First-principles data

| compound | symmetry | case | lab value | functional | result |
|---|---|---|---|---|---|
| Co2Pd | P-3m1 | Ga substituting for Co, under -1% of biaxial strain in the (0001) plane ({111} on the underlying cubic axes), 5.56% Ga | - | PBEsol | lattice constant a 2.562 Å; lattice constant c 6.263 Å; mean distance from the doped site to its 12 nearest neighbours 2.582 Å; change in volume per atom 0.282 % |
| PtPdSi2 | Pmn21 | - | - | PBEsol | lattice constant a 3.546 Å; lattice constant b 5.549 Å; lattice constant c 5.984 Å; density 10.09 g/cm³; mean distance to the nearest neighbour 2.424 Å; shortest distance between two atoms 2.415 Å |
| Ga3 In1 N4 | Pm | - | - | PBE | lattice constant a 5.381 Å; lattice constant b 3.299 Å; lattice constant c 5.749 Å |
| Al1 C1 Ti1 W1 | R3m | - | - | PBE | lattice constant a 3.029 Å; lattice constant c 20.75 Å |
| Bi2 I1 Te1 | R-3m | Cl substitutional on Te, with 12.5% chlorine | - | r²SCAN+D3(BJ) | lattice constant a 4.406 Å; lattice constant c 54.42 Å; mean distance from the doped site to its 3 nearest neighbours 2.920 Å; change in volume per atom -0.482 % |
| dicobalt boride | I4/mcm | - | a = 5.016, c = 4.221 Å (C16 type) | PBE | lattice constant a 4.949 Å; lattice constant c 4.254 Å |
| O10 Ta3 V1 | Pm | - | - | PBEsol | lattice constant a 3.885 Å; lattice constant b 3.783 Å; lattice constant c 12.69 Å; β of the conventional cell 90.14 ° |
| PdTeSe | P3m1 | Br substituting for Te, 1 in 9 | - | PBEsol | lattice constant a 3.896 Å; lattice constant c 4.876 Å; mean distance from the doped site to its 3 nearest neighbours 2.630 Å; change in volume per atom -0.056 % |
| CaAg | Cmcm | - | a = 4.052, b = 11.447, c = 4.644 Å (single crystal, single-crystal X-ray diffraction, on the paper's own axes) | PBEsol | lattice constant a 4.045 Å; lattice constant b 11.13 Å; lattice constant c 4.600 Å; density 4.744 g/cm³; mean distance to the nearest neighbour 2.974 Å; shortest distance between two atoms 2.817 Å |
| Al1 Ga2 P3 | C222 | Si substitutional on Ga (site 1 of 3), substituted fraction x = 1/8 | - | PBE | lattice constant a 5.538 Å; lattice constant b 16.17 Å; lattice constant c 5.538 Å; mean distance from the doped site to its 4 nearest neighbours 2.298 Å; change in volume per atom -0.883 % |
| Nb1 S6 W2 | - | 2D slab | - | r2SCAN | lattice constant a 3.250 Å; lattice constant b 16.92 Å; height between the outermost atoms 3.115 Å |
| Al2 Se1 Te1 | - | Hg substitutional on Al (next to 1 Al and 3 Te) in a sheet, substituted fraction x = 1/18 | - | PBE | lattice constant a 3.923 Å; height between the outermost atoms 5.353 Å; mean distance from the doped site to its 4 nearest neighbours 2.848 Å; change in area per atom -1.477 % |